formula & symmetry & system & functional & remark & result & expt. \\
\hline
Zr4PtSi & P4/mcc & (101) surface, 4.2 Å film & hybrid DFT (HSE06) & - & DOS within ~0.2 eV of EF 0.902 states/eV per atom & - \\
K2LiBO3 & C2 & neutral H interstitial, 28-atom cell & DFT (r2SCAN) & - & max. displacement of host atoms 0.574 Å & - \\
As2 Sb1 Se6 & C2/c & - & hybrid DFT (HSE06) & - & calculated VBM–CBM gap 0.00 eV & - \\
Ge1 Te2 & P-3m1 & - & DFT-PBEsol & - & calculated VBM–CBM gap 0.00 eV & Ge1 Te2 (phase not stated): optical gap 0.84 eV (film, annealed at 60 °C, partly crystallised, Tauc plot) \\
Cl2 O2 Os1 & - & F substitutional on Cl in a sheet, sublattice concentration 1/8 & DFT (r2SCAN) & doubtful: the cells may be in different spin or electronic states, so their differences needn't come from the stated change & electron work function 7.14 eV & - \\
Sr2SnO4 & Cmce & - & DFT (r2SCAN) & - & calculated Eg^dir 3.760 eV & optical gap 4.6 eV (roughly, at an unstated temperature, by optical absorption) \\
C2 Ta1 Zr1 & P3m1 & neutral Zr on the Ta site (site 1 of 3), supercell of 36 atoms & DFT (LDA) & - & DOS within ~0.4 eV of EF 0.269 states/eV per atom & - \\
Fe5 Sc1 & P6/mmm & - & DFT (r2SCAN) & - & DOS within ~0.4 eV of EF 0.825 states/eV per atom; spin polarization around the Fermi energy -54.68 %; maximum local spin moment 2.608 μB & - \\
TaCrAlC & P63mc & (10-10) surface, 12.9 Å film & hybrid DFT (HSE06) & - & DOS within ~0.2 eV of EF 0.284 states/eV per atom; spin polarization around the Fermi energy 17.64 %; maximum local spin moment 3.007 μB & - \\
Rb2NaCrCl6 & Fm-3m & Ti substituting for Cr, 1 in 4 & DFT (r2SCAN) & - & total spin moment per cell 9.999 μB; maximum local spin moment 2.955 μB & - \\
Al3 As7 Ga4 & C2 & neutral Ga-site vacancy (site 1 of 2), supercell of 28 atoms & hybrid DFT (HSE06) & doubtful & total spin moment per cell 0.000 μB; maximum local spin moment 0.000 μB & - \\
CdSn4Se5 & I4/m & - & PET-MAD-S 1.6 (machine-learned potential) & - & formation energy per atom -0.46 eV/atom & - \\
Ca1 Sc1 Se2(10-10) & R-3m & 6.8-Å-thick slab & r²SCAN+SOC & - & calculated VBM–CBM gap 0.00 eV & - \\
Ag1 In4 Mg5(110) & P4/mmm & 6.9-Å-thick slab & DFT (r2SCAN) & - & DOS within ~0.2 eV of EF 0.509 states/eV per atom & - \\
Pt2 S3 Se1 & - & Te substitutional on S (site 1 of 3) in a sheet, doped with 16.7% tellurium & DFT (r2SCAN) & - & calculated largest energy gap near the Fermi level 1.459 eV; calculated energy gap between occupied and unoccupied states 1.459 eV & - \\
As & P-3m1 & neutral N interstitial defect, 36-atom simulation cell, with respect to the elemental phases & DFT (LDA) & doubtful: it includes the strain energy of another functional's geometry & ΔEf 1.48 eV & - \\